DFT results

We ran PET-OMAD-S (machine-learned potential) on Ge₃Si₂C (P3m1, No. 156) ((10-10) in-plane biaxial strain of +2%, no out-of-plane cell relaxation) and found that its strain-induced change in total energy is 9.890 meV atom⁻¹ and its avg. in-plane stress (+ = tension) is 4.184 GPa. When Hf₂NiCu₃AlGa (P3m1, No. 156) (at 2.5 GPa) is calculated with vdW-DF3-opt2, the atomic volume is 14 Å^3/atom. When CuSn₃Zn₂O₆ (Cmm2, No. 35) is calculated with vdW-DF-cx, the largest local magnetic moment (spin contribution) is 0.002 Bohr magnetons. We ran MACE-MPA-0 (machine-learned potential) on TiZnSn (P6₃/mmc, No. 194) (same cell size and shape as TiZnAl) and found that its K_0 is 190 GPa. When ZnO (R3m) (-3% biaxial strain in the (10-10) plane, other dimensions held) is calculated with DFT (r2SCAN), the average electron effective mass is 0.20 m₀. Measurements on unstrained ZnO (P63mc) find an electron mass of 0.24 m_e (298 K). We ran DFT (r2SCAN) on Ca₂Cu₂AsSb (Pmma, No. 51) and found that its ρ_calc is 5.144 g/cc and its mean nearest-neighbour distance is 2.677 Å. When Zr₅Te₄ (I4/m, No. 87) (+3% [100] uniaxial strain) is calculated with DFT (r2SCAN), the unit-cell parameter c is 3.860 Å, the ρ_calc is 6.944 g/cc, the mean nearest-neighbour distance is 2.956 Å, the smallest first-neighbour distance of tellurium is 2.935 Å, the longest Te–X distance (X = first-shell neighbor) is 3.106 Å and the average strain perpendicular to the loading direction is -0.989 %. Experiment gives unstrained Zr5Te4 (I4/m) a = 10.766, c = 3.842 Å (293 K, diffraction). When Mg₃CdHfO₆ (R3m, No. 160) is calculated with DFT (PBEsol), the atomic volume is 13 Å^3/atom.